Computed values

When CsTlO$_2$ in P6$_3$/mmc is calculated with G0W0@r2SCAN, the minimum direct band gap E$_g$ (G0W0 on r2SCAN) is 2.27 eV and the offset of the smallest direct gap above the band gap in G0W0 starting from r2SCAN is 0.11 eV.
When ordered Mg$_{0.2}$Zn$_{0.8}$Te in P3m1 (start: r²SCAN) is calculated with G0W0@r2SCAN, the minimum direct band gap E$_g$ (G0W0 on r2SCAN) is 2.49 eV and the offset of the smallest direct gap above the band gap in G0W0 starting from r2SCAN is 0.00 eV.
When AgGa5Se4S4 in P-42m (start: r²SCAN) is calculated with G0W0@r2SCAN, the minimum direct band gap E$_g$ (G0W0 on r2SCAN) is 2.19 eV and the offset of the smallest direct gap above the band gap in G0W0 starting from r2SCAN is 0.34 eV.
We ran G0W0@r2SCAN on behierite (TaBO$_4$) (start: r²SCAN) and found that its minimum direct band gap E$_g$ (G0W0 on r2SCAN) is 5.69 eV and its offset of the smallest direct gap above the band gap in G0W0 starting from r2SCAN is 0.06 eV.
When Ba$_3$Ga$_2$As$_4$ in Pnma (start: r²SCAN) is calculated with G0W0@r2SCAN, the minimum direct band gap E$_g$ (G0W0 on r2SCAN) is 1.45 eV and the offset of the smallest direct gap above the band gap in G0W0 starting from r2SCAN is 0.09 eV.
We ran G0W0@r2SCAN on thortveitite-type Cd$_2$As$_2$O$_7$ in C2/m (start: r²SCAN) and found that its minimum direct band gap E$_g$ (G0W0 on r2SCAN) is 4.95 eV and its offset of the smallest direct gap above the band gap in G0W0 starting from r2SCAN is 0.48 eV.
When ordered Cd$_{0.8}$Zn$_{0.2}$Te in R3m (start: r²SCAN) is calculated with G0W0@r2SCAN, the minimum direct band gap E$_g$ (G0W0 on r2SCAN) is 1.71 eV and the offset of the smallest direct gap above the band gap in G0W0 starting from r2SCAN is 0.00 eV. In experiments on Cd0.8Zn0.2Te (alloy, F-43m), the optical gap is 1.57 eV (300 K, transmission cut-on energy, optical transmission).
We ran G0W0@r2SCAN on Bi2Ga4O9 in Pbam (start: r²SCAN) and found that its minimum direct band gap E$_g$ (G0W0 on r2SCAN) is 4.83 eV and its offset of the smallest direct gap above the band gap in G0W0 starting from r2SCAN is 0.02 eV. As measured, it has a band gap of 2.75 eV (powder).
We ran G0W0@r2SCAN on AsHS$_2$ in Pna2$_1$ (start: r²SCAN) and found that its minimum direct band gap E$_g$ (G0W0 on r2SCAN) is 4.21 eV and its offset of the smallest direct gap above the band gap in G0W0 starting from r2SCAN is 0.14 eV.
We ran G0W0@r2SCAN on sanmartinite (ZnWO$_4$) (start: r²SCAN) and found that its minimum direct band gap E$_g$ (G0W0 on r2SCAN) is 4.68 eV and its offset of the smallest direct gap above the band gap in G0W0 starting from r2SCAN is 0.02 eV.
We ran G0W0@r2SCAN on Na2Ti6O13 in C2/m (start: r²SCAN) and found that its minimum direct band gap E$_g$ (G0W0 on r2SCAN) is 4.96 eV and its offset of the smallest direct gap above the band gap in G0W0 starting from r2SCAN is 0.00 eV. In the lab, it shows a band gap of 3.5 eV (powder).
When MgCd$_2$Te$_3$ in Cc (start: r²SCAN) is calculated with G0W0@r2SCAN, the minimum direct band gap E$_g$ (G0W0 on r2SCAN) is 2.53 eV and the offset of the smallest direct gap above the band gap in G0W0 starting from r2SCAN is 0.00 eV.